Calculated properties

Within evGW0 from r2SCAN, cadmium tetraphosphide (space group P2_1/c) is found to have a least direct gap by evGW0 of 1.26 eV. Measurements on it find a band gap of 0.91 eV. Within evGW0 from r2SCAN, La3BiO7 (space group Cmcm) is found to have a least direct gap by evGW0 of 3.62 eV. Within evGW0 from r2SCAN, BaAg2F4 (space group I41/a) is found to have a least direct gap by evGW0 of 4.82 eV. ZnAl4As4Se (space group R3m) was studied in evGW0 from r2SCAN, where its least direct gap by evGW0 equals 2.86 eV. Within evGW0 from r2SCAN, In2Te2Se (space group Cc) is found to have a least direct gap by evGW0 of 2.01 eV. MgGa2SnN4 (space group Pmn2_1) was studied in evGW0 from r2SCAN, where its least direct gap by evGW0 equals 2.96 eV. Within evGW0 from r2SCAN, cassiterite (tin dioxide) is found to have a least direct gap by evGW0 of 3.53 eV. Measurements on it find a band gap of 3.6 eV (n-type). Within evGW0 from r2SCAN, Ti3Sn7O20 (space group Cmmm) is found to have a least direct gap by evGW0 of 4.56 eV. Within evGW0 from r2SCAN, Si2TeS (space group P2_1/m) is found to have a least direct gap by evGW0 of 0.61 eV. Within evGW0 from r2SCAN, Al2CS (space group I-42d) is found to have a least direct gap by evGW0 of 3.08 eV. Within evGW0 from r2SCAN, Mg2ZnSe2S (space group Cmc2_1) is found to have a least direct gap by evGW0 of 4.46 eV. beta-AgVO3 (space group Cm) was studied in evGW0 from r2SCAN, where its least direct gap by evGW0 equals 3.10 eV. Within evGW0 from r2SCAN, CdAs2 (space group I4122) is found to have a least direct gap by evGW0 of 1.56 eV. Si3As4 (space group P-43m) was studied in evGW0 from r2SCAN, where its least direct gap by evGW0 equals 1.20 eV. α-germanium monosulfide was studied in evGW0 from r2SCAN, where its least direct gap by evGW0 equals 1.89 eV. When it is measured, the smallest direct gap is 1.7 eV (single crystal, 20 K, photoreflectance). gallium phosphide was studied in evGW0 from r2SCAN, where its least direct gap by evGW0 equals 2.99 eV. When it is measured, the smallest direct gap is 2.78 eV (E0 end point of the alloy series).